## PbCuF6 (#143)
PBEsol results
DOS within ~0.4 eV of E_F: 0.269 states/eV per atom
spin polarization near the Fermi level: -25.57 %
largest local spin magnetic moment μ_spin: 0.703 μB

## Al4Co4TaTi3 (#25), biaxially strained by +1% in the (001) plane
LDA results
DOS within ~0.4 eV of E_F: 1.056 states/eV per atom

## CrHgO2 (R-3m), spins parallel
LDA results
DOS within ~0.4 eV of E_F: 0.508 states/eV per atom
spin polarization near the Fermi level: 84.46 %
largest local spin magnetic moment μ_spin: 2.291 μB

## SnV2HfS8 (#10), nonmagnetic calculation
rev-vdW-DF2 results
DOS within ~0.4 eV of E_F: 0.664 states/eV per atom

## CuLa2P2O (#12), biaxially strained by -1.5% in the (001) plane
WC results
DOS within ~0.4 eV of E_F: 0.169 states/eV per atom

## Al4Ga4AsPSb6 (#8), at a pressure of 3 GPa
MS-PBEl results
DOS within ~0.4 eV of E_F: 0.043 states/eV per atom

## Fe5Si7 (#107), biaxially strained by -3% in the (001) plane
TASK results
DOS within ~0.4 eV of E_F: 0.482 states/eV per atom
spin polarization near the Fermi level: -61.27 %
largest local spin magnetic moment μ_spin: 1.514 μB

## Ni5MoSi6 (#99)
r2SCAN results
DOS within ~0.4 eV of E_F: 0.339 states/eV per atom

## Ni15CoFe4 (#123), -1% axial strain in the [110] direction
PBEsol results
DOS within ~0.4 eV of E_F: 0.990 states/eV per atom
spin polarization near the Fermi level: -63.85 %
largest local spin magnetic moment μ_spin: 2.862 μB
energy relative to the unstrained structure: 0.920 meV per atom
σ_uniaxial (tensile > 0): -3.118 GPa

## SnCu4Mn (#160)
PBEsol results
DOS within ~0.4 eV of E_F: 0.281 states/eV per atom
largest local spin magnetic moment μ_spin: 3.970 μB
experimental value: SnCu4Mn (F-43m): ordered moment = 4.7 μB (for Mn, at 22 K, by neutron diffraction)

## Ni9Nb4Ti2 (#12)
r2SCAN results
DOS within ~0.4 eV of E_F: 0.912 states/eV per atom
relative energy vs. Cm ordering: 3.368 meV per atom

## Sn2Se3Te (P-6m2), on the lattice of Ti2Se3Te
HSE06 results
DOS within ~0.4 eV of E_F: 0.295 states/eV per atom

## Cr5B3 (#140)
LDA results
DOS within ~0.4 eV of E_F: 0.816 states/eV per atom

## Sr2PtAuGa12 (I4/mmm)
HSE06 results
DOS within ~0.4 eV of E_F: 0.236 states/eV per atom

## YScTe4 (C2/m)
LDA results
DOS within ~0.4 eV of E_F: 0.387 states/eV per atom

## AlIn2Se4 (#121)
PBEsol results
DOS within ~0.4 eV of E_F: 0.282 states/eV per atom

## MoO2 (Pa-3), on the lattice of RuO2
r2SCAN results
DOS within ~0.4 eV of E_F: 0.224 states/eV per atom
spin polarization near the Fermi level: 78.49 %
shear modulus (VRH average): 132.1 GPa
Young's modulus (Voigt–Reuss–Hill average): 358.2 GPa
elastic modulus C11: 557.1 GPa
elastic modulus C12: 344.5 GPa

## TiZr3Se2Te6 (#10)
HSE06 results
DOS within ~0.4 eV of E_F: 0.179 states/eV per atom

## W4NiGaS8 (F-43m)
HSE12s results
remark: doubtful: the average over energy may be far from the value at the Fermi level itself, and can even change the other way
DOS within ~0.4 eV of E_F: 0.390 states/eV per atom

## Zr4NO (#113)
r2SCAN results
DOS within ~0.4 eV of E_F: 0.444 states/eV per atom
relative energy vs. I41md ordering: 1.972 meV per atom

## HfTa2Pt2S10 (C2/m), +1.5% biaxial strain in the (001) plane
rev-vdW-DF2 results
DOS within ~0.4 eV of E_F: 0.301 states/eV per atom
energy relative to the unstrained structure: 2.239 meV per atom
half-trace of the in-plane stress tensor (compression negative): 1.243 GPa

## Ga8Ni3CoCa4 (#8)
r2SCAN+rVV10 results
DOS within ~0.4 eV of E_F: 0.491 states/eV per atom

## Hg3Mn3S4Te2 (#156)
r2SCAN results
DOS within ~0.4 eV of E_F: 0.053 states/eV per atom
spin polarization near the Fermi level: 17.36 %
largest local spin magnetic moment μ_spin: 4.472 μB

## Al2Mg3Co6Si (#71), at a pressure of 4.5 GPa
r2SCAN-L results
DOS within ~0.4 eV of E_F: 0.477 states/eV per atom

## La3Pt3Bi4 (I-43d), +1% biaxial strain in the (001) plane
r2SCAN results
DOS within ~0.4 eV of E_F: 0.770 states/eV per atom
energy relative to the unstrained structure: 1.651 meV per atom
half-trace of the in-plane stress tensor (compression negative): 1.000 GPa

## SnAg2SiTe4 (#40)
r2SCAN results
DOS within ~0.4 eV of E_F: 0.168 states/eV per atom

## Fe4SiGe3 (Cm), spins ferromagnetic
WC results
DOS within ~0.4 eV of E_F: 0.728 states/eV per atom
spin polarization near the Fermi level: -35.16 %
largest local spin magnetic moment μ_spin: 1.486 μB

## In2Pd5 (#66)
r2SCAN+rVV10 results
DOS within ~0.4 eV of E_F: 0.335 states/eV per atom

## Ti6N6TeS2 (#162)
AM05 results
DOS within ~0.4 eV of E_F: 0.186 states/eV per atom

## Ni6CrHf (#25), in the unit cell of TaCrNi6
HSE06 results
DOS within ~0.4 eV of E_F: 0.304 states/eV per atom
spin polarization near the Fermi level: -7.35 %
largest local spin magnetic moment μ_spin: 3.211 μB

## NiSb4Te7 (P-3m1)
r2SCAN+rVV10 results
DOS within ~0.4 eV of E_F: 0.442 states/eV per atom

## PtNi2IrSc2 (#15)
optB88-vdW results
DOS within ~0.4 eV of E_F: 0.861 states/eV per atom